* orthorhombic PdSe2: HSE06+D3 computed bandgap energy 0.47 eV; vs experimental value: band gap 0.5 eV (layered pentagonal, optical transmission and reflection)
* CsGeB3O7 (Pna21, no. 33): PBE0 computed bandgap energy 7.40 eV; vs experimental value: band gap 5.76 eV
* Ru2Ge3 (P-4c2): vdW-DF2 computed bandgap energy 0.42 eV; vs experimental value: band gap 0.34 eV (high-temperature, thermal gap)
* marcasite FeTe2 (Pnnm, no. 58): revPBE computed bandgap energy 0.09 eV; vs experimental value: band gap 0.92 eV (marcasite, polycrystal, thermal gap, from data above 600 K)